Within r2SCAN, W4IrPt3 (Fmm2) (+1.6% uniaxial strain along [010]) is found to have an average volume per atom of 15.3 Å3/atom.
Within mBEEF, Ag3In (I4/mmm) (-1.6% uniaxial strain along [001]) is found to have an average volume per atom of 18.3 Å3/atom. When unstrained Ag3In (Pm-3m) is measured, the volume is 17.79 Å³/atom (diffraction).
Within r2SCAN, Zr2PdMn3Al2 (P3m1) (spins ferromagnetic) is found to have an average volume per atom of 17.4 Å3/atom.
Within BEEF-vdW, Ga4NAs3 (Pmm2) is found to have an average volume per atom of 20.6 Å3/atom.
zincblende MnTe was studied in LDA (remark: not the ground state), where its average volume per atom equals 27.6 Å3/atom. Experimentally, MnTe (P63/mmc) has a volume of 25.25 Å³/atom (diffraction).
CaIrFeGe2 (I-4m2) was studied in LDA, where its average volume per atom equals 16.4 Å3/atom.
Within PBEsol, PtNiCu2Al6 (P3m1) (-0.5% biaxial strain in the (0001) plane) is found to have an average volume per atom of 14.6 Å3/atom.
Within r2SCAN, Y4Si3 (I-43d) (at 1.5 GPa) is found to have an average volume per atom of 23.8 Å3/atom.